{"formula": "NiPdTe2", "sg": "P-3m1", "xc": "the RPA on formation and cohesion (on PBEsol's orbitals)", "compound formation energy from RPA total energies [eV atom⁻¹]": -0.27}
{"formula": "AgLi3S2", "sg": "Ibam", "xc": "DFT (PBE)", "net magnetic moment μ [μB/atom]": 0.00}
{"formula": "Rb3Mg4Sb5O18", "sg": "P321", "xc": "r2SCAN+rVV10", "B0 [GPa]": 57}
{"formula": "CrO2", "sg": "C2/m", "xc": "DFT (r2SCAN)", "V/N [Å³/atom]": 9.7, "experimental value": "CrO2 (P42/mnm): volume 9.50 Å³/atom (diffraction)"}
{"formula": "Au2PbSeS", "sg": "P2_12_12_1", "xc": "hybrid DFT (HSE06)", "computed Eg (direct) [eV]": 1.48}
{"formula": "Bi2TlSr", "sg": "P4/mmm", "xc": "DFT (r2SCAN)", "mass density [g/cm3]": 9.15, "decomposition energy (negative if stable) [meV per atom]": 23, "atomization energy per atom [eV atom⁻¹]": 2.63, "density of states at the Fermi energy [per eV per atom]": 0.34}
{"formula": "HoTeF", "sg": "R-3m", "xc": "r2SCAN+rVV10", "V/N [Å³/atom]": 25.1}
{"formula": "KMn2PS", "sg": "Cmcm", "xc": "r2SCAN+rVV10", "mass density [g/cm3]": 3.31, "atomization energy per atom [eV atom⁻¹]": 3.86}
{"formula": "HfCs4Te4", "sg": "P-43m", "xc": "r2SCAN+rVV10", "net magnetic moment μ [μB/atom]": 0.00}
{"formula": "Fe5Rb2O9", "sg": "P-3m1", "xc": "r2SCAN+U", "maximum local magnetic moment [μB]": 3.83, "volume magnetization μ0M [T]": 0.00, "abs((N_↑ − N_↓)/(N_↑ + N_↓)) at EF [%]": 0.0, "ferromagnetic stabilization energy relative to the lowest competing magnetic order [meV per magnetic atom]": -205}
{"formula": "CoO", "sg": "R3m", "xc": "r2SCAN+U", "formation energy per atom [eV atom⁻¹]": -1.06, "experimental value": "CoO (cubic, Fm-3m): formation enthalpy -239.3 kJ/mol (298 K)"}
{"formula": "Au3IrGd4", "sg": "Im-3m", "xc": "DFT (r2SCAN)", "formation energy per atom [eV atom⁻¹]": -0.81}